First-principles data

Task: estimate the DFT (PBEsol) result for tetragonal Ti2RuCu in P4/mmm, #123.
Answer: cell volume per atom 14.0 Å³/atom

Task: estimate the r2SCAN meta-GGA result for antifluorite Li2S in Fm-3m.
Answer: cell volume per atom 15.5 Å³/atom
Experimentally, it has a volume of 15.62 Å³/atom (diffraction).

Task: estimate the rigid-ion Morse (force field) result for normal spinel MgAl2O4 (4.5 GPa).
Answer: cell volume per atom 9.2 Å³/atom
Experimentally, MgAl2O4 (Fd-3m) at ambient pressure has a volume of 9.42 Å³/atom (diffraction).

Q: What does DFT (PBEsol) give for Cu3Au-type PtCu3 (4.5 GPa)?
A: The cell volume per atom is 12.1 Å³/atom.

Task: estimate the DFT (PBEsol) result for cubic BaCl2 in Fm-3m.
Answer: cell volume per atom 31.4 Å³/atom
Experimentally, BaCl2 (Fm-3m) has a volume of 32.95 Å³/atom (diffraction).

Q: What does BLYP give for trigonal BaAlGeH in P3m1, #156 (+1% isotropic strain within the (0001) plane)?
A: The cell volume per atom is 23.7 Å³/atom.
In experiments on unstrained BaAlGeH (P3m1), the volume is 21.32 Å³/atom (300 K, diffraction).

Q: What does vdW-DF-C09 give for rhombohedral CaCdC2O6 in R-3, #148?
A: The cell volume per atom is 11.7 Å³/atom.

Task: estimate the DFT (PBEsol) result for PbFCl-type SrFCl.
Answer: cell volume per atom 19.3 Å³/atom
As measured, it has a volume of 19.74 Å³/atom (diffraction).